Calculated properties

According to DFT (PBE), double perovskite Ba₂LaIrO₆ (R3̄, No. 148) (+2.4% biaxial strain in the (0001) plane) has a theoretical energy band gap of 0.0 eV. According to DFT (PBEsol), LaAgOSe (I41md) (on the lattice of GdAgOSe) has a theoretical energy band gap of 1.2 eV. According to r2SCAN meta-GGA, TaSbO₅ (Cmcm, No. 63) (remark: doubtful) has a theoretical energy band gap of 1.7 eV. According to HSE06@PBE, ordered In₀.₇₅Ga₀.₂₅P (Pmm2, No. 25) (+1.5% biaxial strain in the (001) plane) has a theoretical energy band gap of 1.4 eV. In experiments on In0.75Ga0.25P (P63mc), the band gap is 1.6 eV (nanostructure, 10 K, photoluminescence assigned to band-to-band emission). At the DFT (PBEsol) level, Cd2Al3InSe8 (C2) shows a theoretical energy band gap of 1.6 eV. At the HSEsol level, the gold cadmium zirconium selenide Au₆CdZrSe₆ (R3, No. 146) shows a theoretical energy band gap of 1.1 eV. At the HSE06@PBE level, HAlO2 (Pmn21) shows a theoretical energy band gap of 8.0 eV. According to rev-vdW-DF2, rock-salt ZrN (-1.6% uniaxial strain along [110]) has a theoretical energy band gap of 0.0 eV. When unstrained ZrN (NaCl type, Fm-3m) is measured, the band gap is 0 eV (a metal, no gap). At the DFT (PBEsol) level, ordered Ba₀.₅Ca₀.₅HfO₃ (P4/mmm, No. 123) shows a theoretical energy band gap of 3.5 eV. At the PBEsol0 level, the tantalum vanadium oxide Ta₃VO₁₀ (Amm2, No. 38) shows a theoretical energy band gap of 3.9 eV. According to HSE06@PBE, ordered Ga₀.₅Al₀.₅P₀.₇₅As₀.₂₅ (Pm, No. 6) (+3.6% biaxial strain in the (100) plane) has a theoretical energy band gap of 1.6 eV. At the DFT-LDA level, the sodium yttrium iron oxide NaY₂FeO₆ (R3̄, No. 148) (+1.5% uniaxial strain along [0001]) shows a theoretical energy band gap of 0.8 eV. According to DFT (PBE), ordered Mg₀.₅Zn₀.₅Ga₀.₅Al₁.₅O₄ (R3m, No. 160) has a theoretical energy band gap of 4.1 eV. According to r2SCAN meta-GGA, Cs2Pb2Cl3Br3 (P-4m2) (at 2 GPa) has a theoretical energy band gap of 1.9 eV. Experiment gives CsPbBr1.5Cl1.5 (alloy, Pnma) at ambient pressure a band gap of 2.6 eV (diffuse reflectance). At the DFT (PBEsol) level, GeSi₂ (Cm, No. 8) (+2% uniaxial strain along [010], other dimensions held) shows a theoretical energy band gap of 0.3 eV. At the GW (G₀W₀@PBE) level, ordered ZnS₀.₅Se₀.₅ (P4̄m2, No. 115) (+3% biaxial strain in the (100) plane) shows a theoretical energy band gap of 2.1 eV. According to DFT-LDA, gamma-Ge₃N₄ (+2% uniaxial strain along [110], other dimensions held) has a theoretical energy band gap of 1.5 eV. At the DFT (PBE) level, willemite-II Si₃N₄ (+1.5% biaxial strain in the (111) plane) shows a theoretical energy band gap of 3.8 eV. Measurements on unstrained Si3N4 (amorphous) find a band gap of 5.0 eV (approximate value). At the r2SCAN+D3(BJ) level, the lead bromide PbBr₄ (P4̄3m, No. 215) shows a theoretical energy band gap of 0.8 eV. At the PBE0 level, InS (P-6m2) shows a theoretical energy band gap of 2.1 eV. When InS (orthorhombic, Pnnm) is measured, the band gap is 1.9 eV. At the HSE06@PBE level, the gallium aluminum arsenide Ga₂AlAs₃ (Cm, No. 8) shows a theoretical energy band gap of 1.2 eV. According to HSE06@PBE, the cesium strontium iodide CsSrI₃ (Cm, No. 8) has a theoretical energy band gap of 4.6 eV. According to DFT-LDA, the sodium zinc germanide NaZn₂Ge₂ (I4/mmm, No. 139) (+1% uniaxial strain along [001]) has a theoretical energy band gap of 0.0 eV. At the PBE+D3(BJ) level, SnReSSe₃ (P3m1, No. 156) (-1% biaxial strain in the (0001) plane) shows a theoretical energy band gap of 0.0 eV. According to HSE06@PBE, Ga₃PAs₂ (P3m1, No. 156) has a theoretical energy band gap of 1.4 eV. According to DFT (PBEsol), ordered Sn₀.₂₅Ge₀.₇₅Se (Cm, No. 8) (remark: doubtful: the gap is so narrow that the bands may be crossed or inverted) has a theoretical energy band gap of 0.0 eV. According to HSE06@PBE, BaAg₂GeS₄ (I4̄2m, No. 121) (+3% biaxial strain in the (001) plane, other dimensions held) has a theoretical energy band gap of 1.4 eV. Measurements on unstrained BaAg2GeS4 (tetragonal, I-42m) find a band gap of 2.12 eV. At the DFT (PBEsol) level, the niobium aluminum phosphide NbAlP₂ (P3m1, No. 156) (at 12 GPa) shows a theoretical energy band gap of 0.0 eV. According to HSE06+D4, the indium gallium oxide InGaO₃ (Cm, No. 8) (-1.6% biaxial strain in the (010) plane) has a theoretical energy band gap of 3.2 eV. In the lab, unstrained InGaO3 (β-Ga2O3 type, C2/m) shows a band gap of 3.3 eV (approximate). According to HSE06@PBE, cassiterite (SnO₂) (at 4 GPa) has a theoretical energy band gap of 3.0 eV. As measured, SnO2 (P42/mnm) at ambient pressure has a band gap of 3.6 eV (bulk). At the HSE06 hybrid DFT level, the scandium lead bismuth oxide ScPb₂BiO₆ (Fm3̄m, No. 225) (on the lattice of ScPb2TaO6) shows a theoretical energy band gap of 3.7 eV. According to LDA+U, a sheet of NiClI (+1% biaxial strain in its plane) has a theoretical energy band gap of 0.8 eV.